r2SCAN with spin-orbit coupling predicts that Ga3H3SnSr2 (No. 156) has a share of the conduction edge's spins on one axis in r2SCAN of 94 %, a spin splitting at the conduction edge in r2SCAN of 1 meV, a spin splitting at the valence edge in r2SCAN of 0.000 meV, a Rashba coefficient of the conduction edge in r2SCAN of 0.12 eV Å and a Rashba coefficient of the valence edge in r2SCAN of 0.01 eV Å.
GGA-PBEsol predicts that Hf3Ni3Sb4 (No. 220) (compare: mixture) has a volume in PBEsol of 18.11 Å³ per atom and a formation energy in PBEsol of -0.627 eV per atom.
r²SCAN gives N2PRb (No. 122) a volume of 13.1 Å³ per atom.
r²SCAN predicts that IrNaS2 (No. 164) has an electronic permittivity by r2SCAN of 8.51.
r²SCAN predicts that CaCu2Au3 (P6/mmm) has a highest vibration at Γ, without the longitudinal shift of 235 cm⁻¹, a lowest optical vibration of 38 cm⁻¹ and a frequency of Ca in step with its own copies of 102 cm⁻¹.
Experimentally, LiMnO2 (Pmmn) has an ordered moment of 3.69 μB (for Mn, at 11 K, by neutron diffraction, on a powder). r2SCAN+U gives layered lithium manganese dioxide a largest atomic moment of 3.30 μB, a magnetisation of 0.00 T and a lead of parallel spins over the best other order of -58 meV per magnetic atom.
TASK gives HfN2Zn (No. 156) a calculated excess of the least direct gap over the band gap in TASK of 0.43 eV.
r2SCAN+rVV10 gives CuNaTe2 (No. 129) a volume of 25.1 Å³ per atom.
r2SCAN+D4 predicts that BiCl3 (R-3) has a magnetic moment of 0.00 μB per atom.
r2SCAN+rVV10 gives KLaTe2 (No. 166) (remark: without LO-TO splitting) a highest zone-center phonon of 150 cm⁻¹.
PBEsol with the coupling to phonons predicts that CeRhRu (No. 74) has a Sommerfeld coefficient γ of 15.20 mJ/(mol K²).
r2SCAN+D4 predicts that WMo3Se2S6 (P-6m2) has an electron effective mass of 0.67 electron masses.